First-principles data

Experiment gives Sn3Ce (Pm-3m) a Young's modulus of 69 GPa (nanoindentation) and a C11 of 81 GPa. r2SCAN gives Sn3Ce [No. 221] a density of states within about 0.2 eV of the Fermi level of 1.277 states/eV per atom, a shear modulus (Hill average) of 34.43 GPa, a Young's modulus (Hill average) of 88.33 GPa, an elastic constant C11 of 102.2 GPa, an elastic constant C12 of 50.59 GPa and an elastic constant C44 of 41.73 GPa.
PBE predicts that SnNbBa2O6 [No. 123] (remark: doubtful) has a density of states within about 0.2 eV of the Fermi level of 0.102 states/eV per atom.
PBEsol predicts that SnAlSr [No. 187] (on the lattice of SrAlGe) has a density of states within about 0.2 eV of the Fermi level of 0.387 states/eV per atom and a mean Fermi velocity of 6.197 10⁵ m/s.
r2SCAN gives B2 AuCd [Pm-3m] (+0.5% biaxial strain in the (110) plane) a density of states within about 0.2 eV of the Fermi level of 0.237 states/eV per atom, a mean Fermi velocity of 15.79 10⁵ m/s, an energy relative to the unstrained cell of 0.373 meV/atom and a mean in-plane stress, positive in tension of 0.817 GPa.